PBEsol run on HfSn (Pm-3m) finished: theoretical density = 11.53 g/cm³, mean nearest-neighbour distance = 3.029 Å, lattice parameter along the a axis = 3.498 Å, closest interatomic contact involving tin = 3.029 Å
PBE run on InGaAlP3 (P3m1) (remark: without LO-TO splitting) finished: ω_max(Γ) = 421 cm-1
PBE run on LiNbO3 (Cmcm) finished: formation enthalpy = -2.51 eV per atom [measured: LiNbO3 (rhombohedral, R3c): formation enthalpy -1342 kJ/mol (powder, 298 K, oxide melt solution calorimetry with thermochemical cycle)]
PBE+D3(BJ) run on cristobalite-like BPO4 finished: volume = 10.5 Å^3/atom [measured: volume 10.38 Å³/atom (diffraction)]
SevenNet-l3i5 (machine-learned potential) run on ordered Sr0.5Ca0.5H2 (Pmn2_1) finished: min. optical phonon freq. at Γ (imag. as negative) = 77.65 cm-1
MACE-MPA-0 (machine-learned potential) run on RhNi2Al6 (C2/m), P = 15 GPa finished: volume = 14.4 Å^3/atom
PBE+U run on TiIrO3 (R3c), P = 5 GPa finished: magnetization M = 0.20 Bohr magnetons per atom
rev-vdW-DF2 run on ordered GeS0.25Se0.25Te0.5 (Cm) finished: formation enthalpy = -0.17 eV per atom
PBE run on Pb4HgSnSe6 (P-3m1) (remark: doubtful: the gap is so narrow that the bands may be inverted) finished: hole effective mass (harmonic mean over directions) = 0.249 m_0
PBE+U run on cubic SrVO3 (Pm-3m) finished: D(E) averaged from about 0.2 eV below to about 0.2 eV above EF = 0.284 states/eV per atom, spin polarization ratio near the Fermi energy = 100 %
GFN1-xTB (tight binding) run on B2NP (R3m), -1.6% biaxial strain in the (0001) plane finished: theoretical lowest direct bandgap = 1.587 eV
PBEsol run on ordered CdSe0.5S0.5 (P-4m2), [100] axis strained uniaxially by +1% finished: lattice parameter c = 5.915 Å, theoretical density = 5.254 g/cm³, mean nearest-neighbour distance = 2.563 Å, shortest Cd nearest-neighbour distance = 2.541 Å, longest Cd–neighbour distance in the first coordination sphere = 2.627 Å, mean transverse strain ε_trans = -0.359 %
PBE run on TiSi2C2Sn (P3m1) finished: magnetization M = 0.06 Bohr magnetons per atom
r2SCAN+rVV10 run on CdI2-type NiO2, (0001)-plane biaxial strain: -0.75% finished: min. optical phonon freq. at Γ (imag. as negative) = 537.8 cm-1
PBE run on NbRu (P-6m2), same cell size and shape as NbCu finished: D(E) averaged from about 0.2 eV below to about 0.2 eV above EF = 1.261 states/eV per atom, avg. Fermi velocity vF = 4.210 10⁵ m/s
PBEsol run on CoPt2Ni (Cmmm) finished: magnetization M = 0.85 Bohr magnetons per atom
PBEsol run on AlCu (R-3m) finished: formation enthalpy = -0.12 eV per atom [measured: AlCu (C2/m): formation enthalpy -9.5 kcal/mol (298 K)]
PBEsol run on ordered W0.75Mo0.25O3 (P4/mmm), (001)-plane biaxial strain: +1% finished: theoretical lowest direct bandgap = 0.214 eV
PBEsol run on In3P2Sb (I-4m2), same cell size and shape as In3As2Sb finished: theoretical bandgap = 0.00 eV
SCAN run on PbSrHfSnO6 (Pmmm), P = 9 GPa (remark: doubtful) finished: hole effective mass (harmonic mean over directions) = 0.604 m_0
r²SCAN run on WPdSi (Cm), same cell size and shape as WGeSi finished: mean nearest-neighbour distance = 2.546 Å, mean Pd-site bond distance (CN = 10) = 2.708 Å
PBEsol run on NaYS2 (R-3m) finished: volume = 22.1 Å^3/atom [measured: volume 22.49 Å³/atom (302 K, diffraction)]
HSE06@PBE run on ordered Si0.5Ge0.5 (Cm) finished: theoretical lowest direct bandgap = 1.583 eV
PBE run on ordered ZnS0.5Se0.5 (P-4m2), (001)-plane biaxial strain: +3% (remark: without LO-TO splitting) finished: ω_max(Γ) = 256 cm-1
PET-OMAD-S (machine-learned potential) run on delta-AuSn finished: volume = 22.5 Å^3/atom [measured: volume 22.35 Å³/atom (diffraction)]
PET-MAD-S 1.6 (machine-learned potential) run on ordered Sc0.5Ga0.5N (C2/m), (001)-plane biaxial strain: +2% finished: volume = 10.7 Å^3/atom
r²SCAN run on Sn2STe (P4/nmm), at 3 GPa finished: volume = 27.1 Å^3/atom
r2SCAN+D3(BJ) run on LiSbSe2 (R-3m) finished: hole effective mass (harmonic mean over directions) = 0.658 m_0
PBE run on ScAl3O6 (R32), R32 ordering, 38% unlike pairs (remark: doubtful: it includes the strain energy of another functional's geometry) finished: relative energy E_rel (reference: R3 ordering) = 4.101 meV/atom
LDA run on ZrSSe, isolated sheet finished: CBM depth below vacuum = 5.43 eV
PBE run on CoAgGaSb (Pmn2_1) finished: volume = 17.6 Å^3/atom
LDA run on Pb2MgSeTe2 (P-3m1) finished: theoretical bandgap = 0.40 eV